DFT results

## beta-Cr2N [P-31m]
OFR2 results
V/N: 9.5 A^3/atom
experiment: volume 9.97 Å³/atom (diffraction)

## SnGe₃STeSe₂ [Amm2]
mBEEF results
remark: doubtful: it includes the strain energy of another functional's geometry
energy relative to the Pm ordering with 62% unlike pairs: 12.29 meV per atom

## Sc₃InSTe₅ [Cm]
DD-r2SCANH results
theoretical smallest direct gap: 1.329 eV

## SiN (silicon mononitride) [Pnnm]
MACE-MPA-0 (machine-learned potential) results
incompressibility: 84 GPa